Calculated properties

Q: What does hybrid DFT (HSE06) give for As_Se in a sheet of Th₂S₂SeH₂ (1 in 4)?
A: The calculated largest energy gap near the Fermi level is 2.564 eV, the calculated ε(lowest unoccupied) − ε(highest occupied) is 0.665 eV, the total magnetic moment per cell is 1 Bohr magnetons and the largest on-site spin moment is 0.240 Bohr magnetons.

In experiments on undoped Zn2SiO4 (willemite, R-3), the band gap is 5.4 eV.
Q: What does hybrid DFT (HSE06) give for Te substituting for Si in Zn2SiO4 (I-42d) (1 in 4)?
A: The calculated largest energy gap near the Fermi level is 3.707 eV and the calculated ε(lowest unoccupied) − ε(highest occupied) is 3.707 eV.

Task: estimate the hybrid DFT (HSE06) result for Ag substituting for Mg in Li2CaMgCl6 (R3) (1 in 4).
Answer: calculated largest energy gap near the Fermi level 5.152 eV, calculated ε(lowest unoccupied) − ε(highest occupied) 0.937 eV, total magnetic moment per cell 1 Bohr magnetons and largest on-site spin moment 0.428 Bohr magnetons

Experimentally, undoped GeO2 (rutile, P42/mnm) has a band gap of 4.68 eV (10 K, optical absorption).
Q: What does DFT (PBEsol) give for Cu_Ge in α-cristobalite GeO₂ (P4₁2₁2) (1 in 8)?
A: The calculated largest energy gap near the Fermi level is 2.294 eV and the calculated ε(lowest unoccupied) − ε(highest occupied) is 0.329 eV.

Task: estimate the DSH result for Cs_Rb in RbBaBr₃ (Pmmn) (1 in 6).
Answer: calculated largest energy gap near the Fermi level 7.207 eV and calculated ε(lowest unoccupied) − ε(highest occupied) 7.207 eV

Q: What does rVV10 give for Au2BrI (Cmme)?
A: The calculated largest energy gap near the Fermi level is 1.109 eV and the calculated ε(lowest unoccupied) − ε(highest occupied) is 1.109 eV.

Q: What does DFT (PBEsol) give for a neutral Rb vacancy in RbCaCl3 (R3c) (30-atom cell)?
A: The calculated largest energy gap near the Fermi level is 5.329 eV and the calculated ε(lowest unoccupied) − ε(highest occupied) is 0.000 eV.

Task: estimate the r²SCAN+rVV10 result for As_Te in HfTeH₂ (R3m) (1 in 16).
Answer: calculated largest energy gap near the Fermi level 0.445 eV and calculated ε(lowest unoccupied) − ε(highest occupied) 0.000 eV

Task: estimate the DFT (PBEsol) result for Ag_Mg in MgSO₄ (Pmn2₁) (1 in 4).
Answer: calculated largest energy gap near the Fermi level 4.321 eV and calculated ε(lowest unoccupied) − ε(highest occupied) 0.000 eV

Task: estimate the r²SCANh result for Ge_C (site 3 of 3) in KHgC₃N₃S₃ (P2₁/m) (1 in 12).
Answer: calculated largest energy gap near the Fermi level 2.312 eV and calculated ε(lowest unoccupied) − ε(highest occupied) 2.312 eV

Q: What does HSE06+D3(BJ) give for Hf substituting for Mo in 2H-MoS2 (P63/mmc) (12.5% Hf)?
A: The calculated largest energy gap near the Fermi level is 0.552 eV and the calculated ε(lowest unoccupied) − ε(highest occupied) is 0.000 eV.

As measured, AgCd2GaS4 (Pmn21) has a band gap of 2.15 eV (300 K).
Q: What does hybrid DFT (HSE06) give for AgCd₂GaS₄ (Pmn2₁)?
A: The calculated largest energy gap near the Fermi level is 2.220 eV and the calculated ε(lowest unoccupied) − ε(highest occupied) is 2.220 eV.

Task: estimate the r²SCAN+rVV10 result for Pt_Pd in a sheet of PdF₄ (1 in 4).
Answer: calculated largest energy gap near the Fermi level 0.750 eV and calculated ε(lowest unoccupied) − ε(highest occupied) 0.115 eV

Q: What does DFT (r2SCAN) give for ScCr2AlS6 (R3)?
A: The calculated largest energy gap near the Fermi level is 1.013 eV and the calculated ε(lowest unoccupied) − ε(highest occupied) is 1.013 eV.

Q: What does DSH give for 2H-BaNiO₃?
A: The calculated largest energy gap near the Fermi level is 4.317 eV and the calculated ε(lowest unoccupied) − ε(highest occupied) is 4.317 eV.

Q: What does DFT (LDA) give for Cu₂In₂SiS₆ (Cc)?
A: The calculated largest energy gap near the Fermi level is 0.331 eV and the calculated ε(lowest unoccupied) − ε(highest occupied) is 0.331 eV.